## LiMg7 (space group P-6m2)
revPBE results
remark: doubtful: it includes the strain energy of another functional's geometry
ΔE<sub>mix</sub> vs. P63/mmc Mg and P63/mmc Li: -15.36 meV atom⁻¹

## ZnCaSrN<sub>2</sub> (space group Cmcm, orthorhombic)
DFT (LDA) results
reciprocal of the direction-averaged inverse hole effective mass: 0.772 m₀
Ca<sub>2</sub>ZnN<sub>2</sub>–Sr<sub>2</sub>ZnN<sub>2</sub> mixing energy (I4/mmm endmembers as reference): 26.00 meV atom⁻¹

## AlBNP (space group R3m), +4.5% shear strain between [1-100] and [0001]
PBEsol on HSE06 bands with spin–orbit coupling results
remark: doubtful
orientation-averaged mobility of holes at 300 K: 169.0 cm²/(V s)

## ScAuO2 (space group P63/mmc), on the lattice of ScAgO2
DFT-PBEsol results
electron band mass: 0.59 m₀

## Al<sub>2</sub>CuAg (space group P-6m2, hexagonal)
DFT-PBEsol results
E<sub>form</sub>: -0.10 eV per atom

## spinel Al<sub>2</sub>MgSe<sub>4</sub>
DFT-r2SCAN results
electron band mass: 0.36 m₀

## defect chalcopyrite HgAl2Se4 (space group I-4)
PBEsol+D3(BJ) results
mean atomic volume: 24.1 Å³ per atom
lab value: volume = 24.99 Å³/atom (diffraction)

## 2H-ZnS, +0.75% biaxial strain in the (0001) plane
rSCAN results
calculated electronic band gap: 2.78 eV
lab value: unstrained ZnS (2H, P63mc): band gap = 3.91 eV (2 K, gap at Gamma)